| compound | space group | case | functional | remark | result | expt. |
|---|---|---|---|---|---|---|
| Cd₄S₂TeSe | #121 | I_Te, substituted fraction x = 1/4 | SCAN | - | computed widest gap in the density of states around E_F 0.951 eV; computed occupied-unoccupied gap 0.000 eV | - |
| Cs2Mg2Br3I3 | P-6m2 | - | BLYP+D3 | - | elastic modulus C33 46.31 GPa; elastic modulus C44 6.94 GPa; ν_H 0.276 | - |
| TiGeSb | #129 | Geᵢ⁰, pure-element reservoirs, 24-atom supercell | PBE | doubtful: it includes the strain energy of another functional's geometry | formation energy E_f 4.43 eV | - |
| ScAlO₃ (scandium orthoaluminate) | #161 | (11-20) face, d_slab = 7.5 Å | LDA | - | E_vac − E_VBM 6.87 eV | - |
| CuAl2-type Zr₂Rh | - | - | r2SCAN | - | a 6.489 angstrom; c-axis lattice parameter 5.664 angstrom | a = 6.494, c = 5.606 Å (CuAl2 type) |
| CsO (caesium peroxide) | #71 | - | PBE+D3(BJ) | - | average volume per atom 26.4 Å^3/atom | volume = 26.11 Å³/atom (diffraction) |
| TiMoGe₂Si₂ | #22 | (110) face, d_slab = 4.2 Å | r2SCAN | doubtful: it includes the strain energy of another functional's geometry | specific surface energy 1.27 J m-2 | - |
| RuCo₃Ni₂ | #156 | (11-20) face, d_slab = 5.1 Å | PET-OMat-S (machine-learned potential) | - | specific surface energy 2.50 J m-2 | - |
| Mo₄S₅TeSe₂ | #6 | - | LDA | - | E_f -0.86 eV per atom | - |
| Ni₃Fe | #139 | (100) face, d_slab = 7.1 Å | EAM (force field) | - | specific surface energy 1.78 J m-2 | - |
| In₄Al₂B₂Sb₃As₅ | #38 | - | LDA | - | average volume per atom 23.9 Å^3/atom | - |
| 1T-TiTe2 | P-3m1 | sheet, 3 layers | rev-vdW-DF2 | - | cleavage energy E_cl 0.44 J m-2 | - |
| ordered Ta₀.₅Nb₀.₅N | #36 | Ti_Ta, substituted fraction x = 1/8 | r2SCAN | - | a 5.738 angstrom; cell length b 5.883 angstrom; c-axis lattice parameter 5.097 angstrom; average distance from the dopant site to its 6 nearest neighbors 2.226 angstrom; volume change per atom -0.576 % | - |
| Na₂Li₂TeSe | #160 | (11-20) face, d_slab = 9.4 Å | PBEsol+D3(BJ) | - | computed direct band gap 2.243 eV | - |
| La₂OS₂ | #62 | - | PBEsol | - | a 15.62 angstrom; cell length b 4.053 angstrom; c-axis lattice parameter 7.041 angstrom; crystallographic density D_x 5.333 g/cc; ⟨d_NN⟩ 2.554 angstrom; minimum interatomic distance 2.346 angstrom | - |
| ThWB₄ | #65 | - | r2SCAN | - | a 7.513 angstrom; cell length b 9.654 angstrom; c-axis lattice parameter 3.762 angstrom | - |